First-principles data

Compound, Space group, System, Method, Remark, Result, measured
As5 Sb3, "R3m, rhombohedral", -, SevenNet-l3i5 (machine-learned potential), -, bulk modulus B0 33 GPa, -
Si(111) slab, -, "15.8 Å film, hydrogen-capped", DFT-PBE, -, electron affinity χ 3.84 eV, -
Ba2 O6 Sn1 Ta1, "Fm3̄m, cubic", -, DFT-PBE, -, volume per atom 15.6 Å3/atom, -
Al1 Ga1 In2 O6, "P6̄m2, hexagonal", "In-site Hg, 1 in 6", DFT-PBEsol, doubtful: it includes the strain energy of another functional's geometry, substitutional energy 4.63 eV, -
Cs2CdCl2F2, I4/mmm, -, DFT-PBE, -, volume per atom 30.6 Å3/atom, -
TiPtSiGe, Pmn21, "(100) surface, 7.3 Å film", DFT (LDA), -, "near-Fermi-level density of states (DOS, window half-width ≈ 0.2 eV) 0.757 states/eV per atom", -
In1 N3 Y2, "I4/mmm, tetragonal", "In-site Sn, 1 in 5", WC, doubtful: it includes the strain energy of another functional's geometry, substitutional energy 0.66 eV, -
Al4 Cd1 O8 Zn1, "F4̄3m, cubic", -, DFT (r2SCAN), -, electron effective mass 0.35 m₀, -
Ge1 Pd1 Pt3 Si3, "Pm, monoclinic", -, PET-MAD-S 1.6 (machine-learned potential), -, Voigt–Reuss–Hill shear modulus 56.63 GPa; E_VRH 151.7 GPa; Γ-point frequency of the computational cell's topmost phonon branch 378.8 cm^-1; enthalpy of mixing ΔH_mix from the Pm end members Pt₄GeSi₃ and Pd₄GeSi₃ -17.05 meV per atom; Poisson's ratio from the Hill-averaged bulk and shear moduli 0.339; longitudinal wave speed cL in a polycrystal 4.507 km s⁻¹, -
Cl4 Pb1 Sn1, "Pmn2₁, orthorhombic", -, r2SCAN+rVV10, -, electron effective mass 0.87 m₀, -
Al1 In1 O4 Zn1(112̄0) slab, "R3m, rhombohedral", 4.9 Å film, DFT-PBE, -, valence band maximum below the vacuum level 5.71 eV, -
TaNb3Se8, P2/m, "neutral Se vacancy (site 4 of 4), 24-atom cell, from the pure elements", DFT-PBE, doubtful: it includes the strain energy of another functional's geometry, formation enthalpy 2.52 eV, -
B3 Ga1 P4, "P4̄3m, cubic", -, DFT (r2SCAN), -, mh* (harmonic average over directions) 0.243 m₀; enthalpy of mixing ΔH_mix from the F4̄3m end members GaP and BP 235.0 meV per atom, -
Al1 As3 Ga1 In1(112̄0) slab, "P3m1, trigonal", 4.1 Å film, r2SCAN+rVV10, -, electron affinity χ 3.62 eV, -
LaNiBN, P4/nmm, "(100) surface, 5.6 Å film", DFT (LDA), -, "near-Fermi-level density of states (DOS, window half-width ≈ 0.2 eV) 0.529 states/eV per atom", -
InVP2I2, P-6m2, "Te substituting for I, 1 in 8", PBE+D3(BJ), -, substitutional energy 0.98 eV, -
Al3 Ni1(111) slab, "Pm3̄m, cubic", 8.9 Å film, MACE-MPA-0 (machine-learned potential), -, E_surf 0.68 J m-2, -
Ni3 Pt1, "P4/mmm, tetragonal", -, DFT-PBEsol, -, net magnetic moment μ 0.53 μB/atom, Ni0.75Pt0.25 (alloy): saturation moment per atom 0.44 μB
YScTaNbO8, P2, -, DFT (r2SCAN), -, D_calc 6.094 g cm⁻³; ⟨dNN⟩ 1.960 Å; a 4.986 Å; lattice parameter b 5.658 Å; c-axis lattice parameter 5.183 Å; interaxial angle β in the conventional cell 93.27 deg, -
Al1 Ti1, "P6̄m2, hexagonal", -, DFT-PBEsol, -, formation energy from the elements -0.25 eV/atom, "Al1 Ti1 (γ, P4/mmm): formation enthalpy -75.32 kJ/mol (300 K)"
Co1 Cu1 Fe2, "Pmmm, orthorhombic", -, RPBE, -, "near-Fermi-level density of states (DOS, window half-width ≈ 0.2 eV) 0.862 states/eV per atom; Fermi-surface average of vF 2.998 10⁵ m/s; spin polarisation in the vicinity of the Fermi level -24.83 %; largest on-site spin moment 2.333 Bohr magnetons", -
B1 Ga1 N2(112̄0) slab, "R3m, rhombohedral", 5.8 Å film, HSE06@PBE, -, computed energy gap 3.28 eV, -
As1 Na3 Se4(100) slab, "P4̄2₁c, tetragonal", 18.6 Å film, PET-MAD-S 1.6+D3(BJ) (machine-learned potential), -, E_surf 0.41 J m-2, -
Ga1 P1, -, -, DFT-PBE, -, bulk modulus B0 78 GPa, bulk modulus 88.7 GPa
TiPt2S2Se4, -, sheet, DFT-PBE, -, electron effective mass 0.81 m₀, -
Bi1 Sb3 Se4 Te2, "Pm, monoclinic", "isolated sheet, 1 layer", PET-OMAD-S+D3(BJ) (machine-learned potential), -, cleaving energy 0.71 J m-2, -
Al4 Cu1 Pt1 Ta2, "Cmmm, orthorhombic", -, DFT-PBE, -, "near-Fermi-level density of states (DOS, window half-width ≈ 0.4 eV) 0.953 states/eV per atom; enthalpy of mixing ΔH_mix from the I4/mmm end members TaCuAl₂ and TaPtAl₂ 28.36 meV per atom", -
W2MoS5Te, Cm, "sheet, 1 layer", PBE+D3(BJ), -, mh* (harmonic average over directions) 0.542 m₀, -
Se1 Ti1(001) slab, "Pnma, orthorhombic", 12.3 Å film, DFT-PBE, -, "near-Fermi-level density of states (DOS, window half-width ≈ 0.2 eV) 1.123 states/eV per atom", -
Ge1 Hf1 N8 Si4, "R3m, rhombohedral", -, r2SCAN+rVV10, -, mh* (harmonic average over directions) 0.643 m₀, -
Ba1 Ca1 O12 Pb2 Ti4, "Amm2, orthorhombic", -, DFT-PBE, -, average distance d_avg from Ca to the 8 nearest atoms 2.532 Å, -
Si2 W1 Zr1, -, "(010) surface slab, about 10 Å thick (on the ordered crystal's own axes), with Hf for the outermost Zr", DFT (r2SCAN), -, work function φ 3.65 eV, -